Simulation summary

When MoCo3 (P63/mmc) is measured, a = 5.125, c = 4.113 Å (quoted from experiment). PBE predicts that D019 MoCo₃ has an a of 5.103 angstrom and a c-axis length of 4.085 angstrom.
PBE gives a neutral Mg vacancy in Cd4Mg2S3Se3 (P-3m1) (36-atom cell, from the pure elements) a formation energy E_f of 3.91 eV.
HSE06@PBE predicts that an isolated sheet of WMoTe₄ (Pmmn) (2 layers) has a calculated energy band gap of 1.39 eV.
PBE predicts that Mg₅S₄Te (R3̄m) has a calculated energy band gap of 0.00 eV.
LDA predicts that an isolated sheet of CdCl2-type nickel dichloride (R3̄m) (2 layers) has a cleavage energy of 0.15 J/m^2.
PET-OMat-S (machine-learned potential) gives MnZnPd₂ (Pmmm) a volume of 14.8 Å3/atom.
rVV10+SOC predicts that an isolated sheet of TiPtSe₂Te₂ (P3m1) (2 layers) (remark: doubtful) has a work function of 5.06 eV.
As measured, bulk InS (Pnnm) has a smallest direct gap of 2.44 eV (single crystal, 300 K, optical measurements). PBE0@PBE gives an isolated sheet of indium monosulfide (InS) (P6₃/mmc) (2 layers) a calculated minimum vertical band gap of 2.865 eV.